DFT results

1. bcc Fe (Im-3m), initial space group Fmmm, No. 69: GGA-PBE (remark: doubtful) energy relative to the hcp structure -87.71 meV/atom
2. SnGe3 (R3m), -1% uniaxial strain along [0001]: GFN1-xTB (tight binding) volume 26 Å³/atom
3. MoSSe (P-6m2): PBE+D3(BJ) volume 18 Å³/atom
4. barium molybdenum sulfide (BaMoS4) (I41/a): PET-MAD-S 1.6+D3(BJ) (machine-learned potential) volume 28 Å³/atom
5. hafnium tungsten molybdenum nitride (Hf2WMo3N6) (P3m1): r²SCAN volume 11 Å³/atom
6. Al2AsInSb2 (P3m1): GGA-PBEsol volume 29 Å³/atom
7. GeCO4 (P21): GGA-PBEsol density 4.019 g/cm³, mean distance to the nearest neighbour 1.513 Å, lattice constant a 4.626 Å, lattice constant b 4.049 Å, lattice constant c 6.558 Å, β of the conventional cell 90.09 °
8. magnesium manganese oxide (MgMn2O4) (I41/a): r²SCAN (remark: not the ground state) formation energy -2.4 eV/atom
9. copper zinc hydride (CuZnH3) (Pm-3m), at 6 gigapascals: r2SCAN+D3(BJ) density of states at the Fermi level 0.170 states/eV per atom
10. Ti4AlN3 (P63/mmc), -2% biaxial strain in the (0001) plane: PET-MAD-S 1.6 (machine-learned potential) (remark: without LO-TO splitting) highest zone-center phonon 616 cm-1 [experiment: unstrained Ti4AlN3 (P63/mmc): highest zone-centre phonon 596 cm⁻¹ (highest Raman-active mode, E1g, Raman spectroscopy)]
11. MoReS2Se2 (P3m1): GGA-PBE density of states within about 0.4 eV of the Fermi level 0.415 states/eV per atom
12. AsCa2F (P-3m1): GGA-PBEsol volume 23 Å³/atom
13. MoO12Re2Se (P4mm): SevenNet-0 (machine-learned potential) volume 15 Å³/atom
14. iridium nickel germanide (IrNiGe2) (Pmc21): r²SCAN calculated band gap 0.0 eV
15. bcc Tl: GGA-PBE mean Fermi velocity 12.12 10⁵ m/s, shear modulus (Hill average) 5.57 GPa, Young's modulus (Hill average) 15.62 GPa, elastic constant C11 29.78 GPa, elastic constant C12 24.56 GPa, elastic constant C44 9.22 GPa [experiment: C11 43 GPa (at 523 K, by inelastic neutron scattering), C12 39 GPa (at 523 K, by inelastic neutron scattering), C44 12 GPa (at 523 K, by inelastic neutron scattering); Tl (hcp, P63/mmc): Young's modulus 7.85 GPa; Tl (hexagonal, P63/mmc): shear modulus 2.8 GPa]
16. GePbSe4Zn (I-4): r²SCAN hole mass (harmonic mean over directions) 0.926 m_e